DFT results

r2SCAN0 run on Sr3Cu2Sc2O5S2 (space group I4/mmm, tetragonal) finished: formation energy = -2.74 eV/atom
vdW-DF-cx run on clathrate-I Ba4Cu3Ge20 finished: volume = 22.3 Å³/atom [lab value: volume 22.53 Å³/atom (diffraction)]
r2SCAN meta-GGA run on NaMnF3 (space group Pnma) finished: bulk modulus = 68 GPa
optB88-vdW run on sphalerite-type cuprous fluoride finished: volume = 14.2 Å³/atom